Simulation summary

formula; space group; case; theory; remark; calculated E_gap [eV]; expt.
TaB2 (100); I41/amd, no. 141; film thickness 6.4 Å; r²SCAN; -; 0.0; bulk TaB2 (phase not stated): band gap = 0 eV (metallic, no gap)
ErSeI; Pmmn, no. 59; -; r2SCAN+D3(BJ); "not the ground state; doubtful: the cells may be in different spin or electronic states, so their differences needn't come from the stated change"; 0.6; -
C54 RuAl2 (001); -; film thickness 11.0 Å; optB86b-vdW; -; 0.0; bulk RuAl2 (Fddd): band gap = 0.3 eV (polycrystal, 95% dense, Arrhenius fit of resistivity above 500 K)
RuNi3Al4 (110); P4/mmm, no. 123; film thickness 6.2 Å; HSE06; -; 0.0; -
RuGa2; Fddd, no. 70; -; HSE06; -; 0.6; optical gap = 0.85 eV (298 K)
In4PAs2Sb (100); I-42m, no. 121; film thickness 12.3 Å; HSE06; -; 0.0; -
Mg2Pb6Te5SSe2; P1; -; HSE06; -; 1.1; -
Pt2SeSO8; Amm2, no. 38; -; PBE0-1/3; -; 3.2; -
Ti2CuAl4 (11-20); R3m, no. 160; film thickness 7.0 Å; HSE06; -; 0.0; -
KSn2Se4; Cm, no. 8; -; r²SCAN; -; 1.6; -
BaMg6AgAu3; Amm2, no. 38; -; vdW-DF3-opt1; -; 0.0; -
La6PS5 (010); C2/m, no. 12; film thickness 6.2 Å; HSE06; -; 0.0; -
BaMgAu2Zn (100); I-4m2, no. 119; film thickness 8.7 Å; HSE06; -; 0.0; -
ordered LiBr0.5I0.5 (110); I-42d, no. 122; film thickness 6.4 Å; HSE06; -; 5.6; -
ZnInGa; -; (001) slab, thickness ≈ 12 Å, indices referred to the ordered cell; r²SCAN; -; 0.0; -
SrY4In5; P4/mmm; (110) surface, 5.3 Å film; HISS; -; 0.0; -
Mg2Sc6O; Fm-3m; -; MVS; -; 0.0; -
Mg4Rh2Ag3; P-3m1, no. 164; -; OFR2; -; 0.0; -
TiCu4Al; Cmmm, no. 65; -; GGA-PBEsol; -; 0.0; -
Co2NiPtCu6; Pm, no. 6; -; PBEsol+DMFT; -; 0.0; -
Mg2Ga; P-62m; (10-10) surface, 6.7 Å film; LDA; -; 0.0; -
YSi2; -; (10-11) slab, ~8 Å thick, outermost Si replaced by Ga; r²SCAN; -; 0.0; -
Ti2NiAs (001); P21/m, no. 11; film thickness 13.1 Å; SCAN+rVV10; -; 0.0; -
MgCdSSe (11-20); P3m1, no. 156; film thickness 4.2 Å; HSE06; -; 3.7; -